Crystal & Space group & experimental value & Method & Result \\
\hline
monoclinic common salt & C2/m & NaCl (Fm-3m): volume 22.19 Å³/atom (diffraction); NaCl (halite, Fm-3m): formation enthalpy -411.15 kJ/mol (298 K) & the learned potential PET-MAD, at its own relaxed structure and not DFT's & volume in a learned potential, at its own relaxed structure 33.85 Å³ per atom; formation energy in a learned potential, at its own relaxed structures -2.010 eV per atom; energy above rivals in a learned potential, at its own relaxed structures 94 meV per atom \\
triclinic Co2F7 & P1 & - & r2SCAN+U & volume 12.4 Å³/atom \\
tetragonal MgBe3S4 & I-42m & - & r2SCAN+rVV10 & volume 16.2 Å³/atom \\
tetragonal K2CoFeO4 & I-4 & - & DFT (r2SCAN) & largest atomic moment 3.43 μB; magnetisation 0.10 T; lead of parallel spins over the best other order -444 meV per magnetic atom \\